We ran DFT-LDA on beta-germanium(IV) nitride (0001) (6.2 Å thick film) and found that its computed Eg is 0.97 eV.

When the (100) face of zirconium oxide (ZrO2) in P4_2/nmc (9.1 Å thick film) is calculated with GGA-PBE, the computed Eg is 2.89 eV. When bulk ZrO2 (tetragonal, P42/nmc) is measured, the band gap is 5.8 eV.

We ran r²SCAN on the (100) face of zirconium orthosilicate (ZrSiO4) in I-4m2 (3.7 Å thick film) and found that its computed Eg is 4.34 eV. As measured, bulk ZrSiO4 (amorphous) has a band gap of 6.0 eV.

We ran HSEsol on AlIn4As2Sb3 (11-20) in R3m (4.5 Å thick film) and found that its computed Eg is 1.84 eV.

When elemental silicon (Si) is calculated with HSE03, the computed Eg is 0.99 eV. In the lab, Si (Fd-3m) shows a band gap of 1.12 eV (adamantine, 300 K).

We ran GLLB-SC on the (100) face of ScAlN2 (scandium aluminum nitride) in C2/m (6.6 Å thick film) and found that its computed Eg is 2.96 eV.

When In4AlAs5 (indium aluminum arsenide) in I-4 is calculated with PBE0, the computed Eg is 1.20 eV.

We ran GGA-PBE on the (010) face of hafnium zirconate (HfZrO4) in Pmmn (3.6 Å thick film) and found that its computed Eg is 3.69 eV.

We ran AM05 on a (111) film of CuNi3 (about 8 Å thick) and found that its computed Eg is 0.00 eV.

When SnSi7Ge7C in R3m is calculated with RPBE, the computed Eg is 0.00 eV.

We ran HSEsol on germanium(IV) selenide (GeSe2) in I-42d and found that its computed Eg is 2.43 eV. In the lab, GeSe2 (amorphous, glass) shows an optical gap of 2.24 eV (approximate).

When a freestanding sheet of rhombohedral molybdenum(IV) sulfide (1L) is calculated with GLLB-SC, the computed Eg is 2.42 eV.

When WNb3S3Se4Te in Cm is calculated with r2SCAN+D3(BJ), the computed Eg is 0.00 eV.

When 2H-carborundum is calculated with PBE0@PBE, the computed Eg is 3.84 eV. Experimentally, SiC (P63mc) has a band gap of 3.3 eV (2H).

When In3PAs2 (11-20) in P3m1 (8.5 Å thick film) is calculated with HSE, the computed Eg is 1.68 eV. When bulk In3PAs2 (alloy, F-43m) is measured, the band gap is 0.7 eV (0 K, transmission edge and photoluminescence).

When the (010) face of tantalum(V) oxide (Ta2O5) in Pmmn (19.5 Å thick film) is calculated with revPBE, the computed Eg is 1.03 eV. When bulk Ta2O5 (phase not stated) is measured, the band gap is 3.9 eV.

When chromium sulfur bromide (CrSBr) in Pmmn is calculated with HSE03, the computed Eg is 1.53 eV. In experiments on it, the optical gap is 1.34 eV (295 K, exciton resonance from polarised reflectance).

We ran SCAN on C16 CuAl2 and found that its computed Eg is 0.00 eV. In experiments on it, the band gap is 0 eV (CuAl2 type, a metal, no gap).

We ran HSE06@PBE on Ag2GeS3 (100) in Cmc2_1 (17.5 Å thick film) and found that its computed Eg is 1.91 eV. As measured, bulk Ag2GeS3 (Cmc21) has a band gap of 1.98 eV (optical absorption edge).

We ran HSE06@PBE on the (110) face of indium(III) phosphide (InP) (10.5 Å thick film) and found that its computed Eg is 1.66 eV. Measurements on bulk InP (zinc-blende, F-43m) find a band gap of 1.29 eV.

When the (001) face of magnesia (MgO) (8.5 Å thick film) is calculated with PBEsol+D3(BJ), the computed Eg is 3.57 eV. As measured, bulk MgO (rock-salt, Fm-3m) has a band gap of 8.0 eV (approximate value).

When the (110) face of lithium zinc nitride (LiZnN) in F-43m (7.0 Å thick film) is calculated with HSE06@PBE, the computed Eg is 1.47 eV. As measured, bulk LiZnN (F-43m) has a band gap of 1.91 eV (at an unstated temperature).

We ran GFN1-xTB (tight binding) on a freestanding sheet of molybdenum(IV) selenide (MoSe2) and found that its computed Eg is 1.30 eV.

When a sheet of Janus PtSSe in P3m1 (2 layers) is calculated with rev-vdW-DF2, the computed Eg is 0.36 eV.

When AlIn2As2Sb in Imm2 is calculated with HSE, the computed Eg is 0.69 eV.

We ran r²SCAN on Na6SbBi in P-6m2 and found that its computed Eg is 0.50 eV.

When GeSb2Se2Te2 in R3m is calculated with LDA (VWN), the computed Eg is 0.22 eV.

We ran HSE06@PBE on Al3Ga2NP4 (010) in Cm (3.7 Å thick film) and found that its computed Eg is 3.12 eV.

We ran PBE+rVV10L on WSnNb2S4Se4 in Pmm2 and found that its computed Eg is 0.00 eV.

When a slab model of the (10-10) surface of cadmium(II) telluride (CdTe) (around 12 angstroms thick, outermost tellurium swapped out for selenium) is calculated with revTPSS, the computed Eg is 1.39 eV.

We ran GLLB-SC on the (11-20) face of magnesium silicon nitride (MgSiN2) in P3m1 (9.3 Å thick film) and found that its computed Eg is 3.87 eV. Measurements on bulk MgSiN2 (Pna21) find a band gap of 5.6 eV (X-ray emission and absorption).

When HfSnS4 (hafnium tin sulfide) in P2/m is calculated with HSEsol, the computed Eg is 0.73 eV.